Calculated properties

1. WC-type tantalum(IV) carbide(11-20) surface, film 6.0 angstroms in thickness: DFT-PBEsol N(E) within ~0.2 eV of EF 0.493 states/eV per atom
2. monoclinic ordered HgS0.5Te0.25Se0.25 (#6): DFT-PBEsol (remark: doubtful) polycrystalline shear modulus in the Voigt-Reuss-Hill approximation 12.68 GPa, Hill-averaged Young's modulus 35.13 GPa, Poisson's ratio from the Hill-averaged bulk and shear moduli 0.385, longitudinal acoustic velocity (polycrystalline average) 2.948 km/s, shear sound speed (polycrystalline) 1.274 km/s, Debye temperature from elastic constants 140.3 K
3. InTe (I4/mcm), (101) surface, 8.1 Å film: DFT-PBEsol E_vac − E_VBM 4.2 eV
4. trigonal AlInScN3 (#156): PET-OMAD-S (machine-learned potential) min. optical phonon freq. at Γ (imag. as negative) 132.8 1/cm
5. zinc-blende SiGe (F-43m), In substituting for Si, 1 in 27: DFT-PBE (remark: doubtful) substitution energy 0.9 eV
6. α-GeTe (R3m), (11-20) surface, 10.4 Å film: RPBE E_vac − E_VBM 4.4 eV
7. rhombohedral Fe2O3 (diiron trioxide) (#167), (10-11) surface plane, film 5.8 angstroms in thickness: DFT-PBEsol work function Φ 5.2 eV; vs measured: Fe2O3 (γ, spinel type, Fd-3m): work function 3.9 eV
8. fergusonite lanthanum orthoniobate: DFT-PBEsol K0 127 GPa; vs measured: bulk modulus 111 GPa (high-pressure study to 3.3 GPa)
9. monoclinic ordered GaTe0.25Se0.75 (#10), two-dimensional (2D) nanosheet, 1L nanosheet: PET-OMAD-S+D3(BJ) (machine-learned potential) formation energy per atom -0.3 eV atom⁻¹
10. cubic VLi6Br2Cl6 (#225): DFT-PBEsol (remark: doubtful: it includes the strain energy of another functional's geometry) formation energy referenced to the Fm-3m phases of Li6VCl8 and Li6VBr8 12.34 meV per atom
11. Sn2GeSSe5, In substituting for Sn (next to 2 S and 4 Se) in a sheet, 16.7% In: DFT-PBEsol separation of the outermost nuclei along the surface normal 3.280 Å, average bond length at the dopant site (6 nearest neighbors) 2.698 Å, per-atom area change ΔA/A0 -0.493 %
12. Ba3CaH8 (Pm-3m), neutral Ca-on-Ba antisite, 48-atom cell, from the pure elements: PBEsol+D3(BJ) (remark: doubtful: it includes the strain energy of another functional's geometry) E_f 0.3 eV
13. K2PdF6 (Fm-3m): mBJ me* 3.81 m_0
14. PbSnO2 (P4/nmm), sheet, 4 layers: PET-MAD-S 1.6+D3(BJ) (machine-learned potential) energy of cleavage 0.4 J m-2
15. tetragonal Mg3F2Br4(100) surface (#139), film 15.4 angstroms in thickness: WC E_vac − E_CBM 3.6 eV
16. rhombohedral Sc3InO6 (#146): DFT (r2SCAN) formation energy per atom -3.3 eV atom⁻¹
17. NaYC2O6 (C2), B substituting for C, 1 in 6: DFT-PBE calculated maximum bandgap in the neighbourhood of the Fermi energy 4.459 eV, calculated HOMO-LUMO gap 0.289 eV
18. tetragonal SiO2 (silicon(IV) oxide) (#82), (110) surface plane, film 18.8 angstroms in thickness: DFT-PBEsol (remark: doubtful: it includes the strain energy of another functional's geometry) surface energy 1.7 J m-2; vs measured: SiO2 (phase not stated): mean surface energy 0.2577 J/m² (powder, filler surface in air, sum of dispersion and polar components, gravimetric wetting measurement)
19. Fe (Fm-3m), (111) surface, 9.8 Å film: PW91 (remark: doubtful: it includes the strain energy of another functional's geometry) surface energy 2.7 J m-2; vs measured: Fe (Im-3m): mean surface energy 1.95 J/m²
20. tetragonal NiO (nickelous oxide) (#131), (101) surface plane, film 12.1 angstroms in thickness: RPBE surface energy 0.9 J m-2
21. monoclinic ordered Sn0.5Si0.5STe (#6), two-dimensional (2D) nanosheet, 1L nanosheet: PBE+D3(BJ) mean nearest-neighbor separation 2.504 Å, separation of the outermost nuclei along the surface normal 3.227 Å, lattice constant a 3.598 Å, length of lattice vector b 6.525 Å
22. orthorhombic AlGa2As3(100) surface (#44), film 4.0 angstroms in thickness: DFT (LDA) E_vac − E_VBM 5.6 eV
23. Pb2SnSe3 (P2/m), neutral H interstitial, 24-atom cell, from the pure elements: vdW-DF-C09 (remark: doubtful: it includes the strain energy of another functional's geometry) E_f 1.3 eV
24. trigonal In6P3SbAs2(10-10) surface (#157), film 19.2 angstroms in thickness: DFT-PBEsol surface energy 0.5 J m-2
25. orthorhombic ordered Hf0.25Ti0.25Zr0.5O2 (#42), Nb_Zr center, 1/4 substitution: DFT-PBE lattice constant a 7.157 Å, length of lattice vector b 7.126 Å, c lattice constant 10.50 Å, average bond length at the dopant site (4 nearest neighbors) 1.969 Å, ΔV_atom/V_atom -0.607 %
26. rock-salt lithium hydride(001) surface, film 16.1 angstroms in thickness: PBEsol+D3(BJ) (remark: doubtful: it includes the strain energy of another functional's geometry) surface energy 0.8 J m-2
27. monoclinic VFeSi2(100) surface (#4), film 9.1 angstroms in thickness: DFT-PBE (remark: doubtful: it includes the strain energy of another functional's geometry) surface energy 2.3 J m-2
28. Ga4Al4As3Sb5 (P1), neutral Ga vacancy (site 2 of 4), 32-atom cell, from the pure elements: PW91 (remark: doubtful: it includes the strain energy of another functional's geometry) E_f 2.4 eV
29. trigonal In3PAsSb (#156): DFT-PBEsol formation energy per atom -0.1 eV atom⁻¹
30. ScGaAlInO6 (R3): DFT (r2SCAN) formation energy per atom -2.7 eV atom⁻¹
31. Ga8Se5Te2S, sheet: DFT (r2SCAN) (remark: doubtful) hole effective mass mh* harmonically averaged over directions 2.055 m_0
32. khatyrkite (CuAl2): DFT (LDA) (remark: doubtful: it includes the strain energy of another functional's geometry) formation energy per atom -0.2 eV atom⁻¹; vs measured: formation enthalpy -40.2 kJ/mol (θ)